Compound & Symmetry & System & Method & Remark & Result & expt. \\
\hline
In4TeSe5 & Imma & - & r²SCAN+rVV10 & - & rigidity modulus 17 GPa; Young's modulus of elasticity 46 GPa & - \\
hexagonal CaIn2As2 (10-11) & P6_3/mmc & - & r²SCAN+rVV10 & may be polar & surface energy γ 0.89 J/m² & - \\
triclinic OsW7Sb16O48 & P1 & - & r²SCANh & - & net magnetic moment μ 0.00 Bohr magnetons per atom & - \\
tetragonal BaCu2O4 & I4_1/a & - & r²SCAN+U & - & density 5.85 g cm⁻³; energy above the convex hull of competing phases 47 meV per atom & - \\
Ti2NbIn2N2 & R3m & - & r2SCAN & - & calculated band gap 0.00 eV & - \\
triclinic Ba18Y11RhMo6O54 & P-1 & - & HSE06 & - & bandgap calculated with spin–orbit coupling (SOC) 1.70 eV & - \\
Ti2Ni5Pd & P3m1 & (0001) surface & RPBE & - & adsorption energy of atomic carbon at the GGA-RPBE level 3.94 eV & - \\
orthorhombic Cs2GeCl4 (120) & Fmm2 & - & r²SCAN+rVV10 & - & surface energy γ 0.22 J/m² & - \\
rhombohedral Y3InO6 (11-23) & R-3 & - & r2SCAN & - & surface energy γ 1.34 J/m² & - \\
monoclinic ordered NiGe0.75Si0.25 (10-2) & P2_1/m & NSP calculation & r²SCAN+rVV10 & - & workfunction 5.02 eV & - \\
Li2MgSn2Se4 & R3m & - & r²SCAN+rVV10 & - & rigidity modulus 27 GPa; Young's modulus of elasticity 70 GPa & - \\
anti-CdI2-type dititanium oxide & - & - & r2SCAN & - & rigidity modulus 121 GPa; Young's modulus of elasticity 301 GPa & - \\
tetragonal Ni2Pt8Cu3Zn2Al (101) & P4/mmm & - & r2SCAN & on the NiPt4CuZnAl side of (101), with the saddle 0.12 eV below the gas & r2SCAN H2O(g) dissociative chemisorption barrier 0.00 eV & - \\
trigonal Bi2Pt3Te4 & P-3m1 & - & r²SCAN+D4 & - & density 10.92 g cm⁻³; energy above the convex hull of competing phases 16 meV per atom; N(E_F) 0.34 per eV per atom & - \\
Cs2Mg2SiSe & Pmma & - & HSE06 & - & calculated smallest direct gap 1.20 eV; bandgap calculated with spin–orbit coupling (SOC) 1.05 eV & - \\
trigonal aluminum monotelluride (AlTe) & P-3m1 & - & r²SCAN+rVV10 & - & bulk elastic modulus 25 GPa & - \\
trigonal indium(III) selenide (In2Se3) & P31m & NSP calculation & r²SCAN+rVV10 & - & volume 27.6 Å3/atom & In2Se3 (R-3m): volume = 27.85 Å³/atom (diffraction) \\
KHf2S4 & Pmmn & - & r2SCAN & - & rigidity modulus 23 GPa; Young's modulus of elasticity 59 GPa & - \\
cubic Hf2C (311) & Fd-3m & - & r2SCAN & - & surface energy γ 2.52 J/m² & - \\
Zr6PtSb2 & P-62m & - & r2SCAN & - & density 8.26 g cm⁻³; energy above the convex hull of competing phases -47 meV per atom; cohesion energy 5.80 eV per atom; N(E_F) 0.65 per eV per atom & - \\
monoclinic BaSc2ZrS6 & C2/m & - & r²SCAN+rVV10 & - & calculated band gap 1.71 eV & - \\
rhombohedral praseodymium aluminate & - & U: 5, valence: 3 & r²SCAN+U, with Pr³⁺ and U = 5 eV & - & position of the highest occupied 4f level (r2SCAN+U) -1.5 eV; energy position of the first unoccupied 4f state from r²SCAN+U 4.4 eV & - \\
AgHgTeI & Pmma & - & HSE06+D3 & - & heat of formation -0.22 eV per atom & - \\
Ho3Cu3AlSi2 & Amm2 & - & r2SCAN & 4f moments left out & net magnetic moment μ 0.00 Bohr magnetons per atom & - \\